Simulation summary

Ti3CoS6 in R-3, (11-20) surface, 8.6 Å film
functional: r2SCAN meta-GGA
remark: doubtful
work function φ: 5.40 eV

HfV2O6 in C2/m, (110)-oriented surface, 6.5 Å film
functional: HSE06 hybrid DFT
total magnetic moment per atom: 0.22 μB per atom

Sr2Ag2ZrS5 in C2/m, (010)-oriented surface, 7.7 Å film
functional: r2SCAN meta-GGA
specific surface energy: 0.61 J m⁻²

Nb5V3C3N5 in P3m1, oxygen-for-nitrogen substitution (site 3 of 5), 5% O
functional: HSE06 hybrid DFT
density of states within about 0.4 eV of the Fermi energy: 0.350 states/eV per atom

Ba2VSe4 in P2_1/m
functional: vdW-DF2
total magnetic moment per atom: 0.14 μB per atom

Na2TiO3, (001)-oriented slab, about 8 Å thick
functional: HSE06 hybrid DFT
valence band maximum below the vacuum level: 6.05 eV

Sc9ZrIn2 in P4/mmm, yttrium-for-scandium substitution (site 1 of 4), 1 in 18
functional: r2SCAN meta-GGA
substitutional energy: 0.32 eV

Ru2Co3Ni2 in R3m, (11-20)-oriented surface, 3.8 Å film
functional: r2SCAN meta-GGA
total magnetic moment per atom: 1.46 μB per atom

CaMgY2Au4 in R-3m, cadmium-for-calcium substitution, 1 in 4
functional: HSE06 hybrid DFT
density of states within about 0.4 eV of the Fermi energy: 0.434 states/eV per atom

TaNbWMo in F-43m
functional: DFT (PBEsol)
remark: without LO-TO splitting
highest-frequency Γ mode without LO–TO splitting: 243 1/cm

Pt3Se4 in R-3m, iodine-for-selenium substitution (site 2 of 2), 1 in 16
functional: rVV10
density of states within about 0.4 eV of the Fermi energy: 0.365 states/eV per atom

W3Mo3Cr2N8 in P3m1, carbon-for-nitrogen substitution (site 8 of 8), 12.5% C
functional: r2SCAN meta-GGA
cell parameter a: 2.820 angstrom
c-axis length: 22.33 angstrom
mean dopant–neighbour distance over the 6 closest atoms: 2.103 angstrom
volume change per atom: 0.264 %

Ta2Ru3Co3 in P-4m2, zirconium-for-tantalum substitution (next to 8 Co and 4 Ru), 1 in 8
functional: rev-vdW-DF2
remark: doubtful: it includes the strain energy of another functional's geometry
substitutional energy: 0.33 eV

LiNbOsSn in F-43m, (110)-oriented surface, 11.1 Å film
functional: HISS
computed VBM–CBM gap: 0.00 eV

RuPtZnAl in F-43m, (110)-oriented surface, 17.0 Å film
functional: r2SCAN meta-GGA
specific surface energy: 2.11 J m⁻²

Zr4CO in Pnc2
functional: r2SCAN meta-GGA
cell parameter a: 5.734 angstrom
lattice constant b: 5.283 angstrom
c-axis length: 6.515 angstrom

La2Pt4Ga3Si in C222, neutral missing gallium atom (5-fold site), 30-atom cell
functional: r2SCAN+SOC
density of states within about 0.4 eV of the Fermi energy: 0.486 states/eV per atom

CaYPt2 in P4/mmm, (110)-oriented surface, 12.2 Å film
functional: DFT (PBEsol)
remark: doubtful
density of states within about 0.2 eV of the Fermi energy: 0.526 states/eV per atom

SrTa2O6 in P-31m
functional: HSE06 hybrid DFT
cell volume per atom: 14.5 A^3/atom
expt.: SrTa2O6 (Pnma): volume 13.12 Å³/atom (diffraction)

Rh5Ge2Si in Pbam, indium-for-silicon substitution, 1 in 4
functional: r2SCAN meta-GGA
cell parameter a: 5.430 angstrom
lattice constant b: 10.38 angstrom
c-axis length: 3.990 angstrom
mean dopant–neighbour distance over the 8 closest atoms: 2.631 angstrom
volume change per atom: 1.792 %

SrRh2 in P6_3/mmc, (10-10)-oriented surface, 4.7 Å film
functional: r2SCAN meta-GGA
work function φ: 2.48 eV

TiNi2Sn in Fm-3m, Si substituting for Sn, 1 in 8
functional: HSE06 hybrid DFT
density of states within about 0.4 eV of the Fermi energy: 0.391 states/eV per atom

TiW2 in Fd-3m, zirconium-for-titanium substitution, 1 in 8
functional: DFT (PBEsol)
density of states within about 0.4 eV of the Fermi energy: 0.524 states/eV per atom

RbSrSb in P4/nmm
functional: r2SCAN meta-GGA
formation enthalpy: -0.96 eV per atom

BeAg2SnTe4 in I-42m, copper-for-silver substitution, 1 in 8
functional: HSE06 hybrid DFT
remark: doubtful: it includes the strain energy of another functional's geometry
substitutional energy: -0.09 eV

MgCd2SSe2 in P3m1, (11-20) surface, 3.9 Å film
functional: r2SCAN meta-GGA
valence band maximum below the vacuum level: 6.11 eV

SrAgCuSi2 in I-4m2, zinc-for-silver substitution, 1 in 5
functional: r2SCAN meta-GGA
density of states within about 0.4 eV of the Fermi energy: 0.294 states/eV per atom

MgLa2Sn9 in P4/mmm, neutral Sn vacancy (site 3 of 4), 24-atom cell, from the pure elements
functional: PET-MAD-S 1.6 (machine-learned potential)
E_f: 0.57 eV

Cu4CrSe4 in I-42m, tungsten-for-chromium substitution, 1 in 4
functional: DFT (PBEsol)
cell parameter a: 5.497 angstrom
c-axis length: 11.22 angstrom
mean dopant–neighbour distance over the 4 closest atoms: 2.423 angstrom
volume change per atom: 1.097 %

RuPd3Si3Ge in Pm
functional: optPBE-vdW
cell volume per atom: 15.2 A^3/atom

Hf8B5C3 in I4/mmm
functional: r2SCAN meta-GGA
cell volume per atom: 13.4 A^3/atom

Y2C3N6 in P-1, palladium-for-yttrium substitution, 1 in 6
functional: SevenNet-l3i5 (machine-learned potential)
substitutional energy: 7.95 eV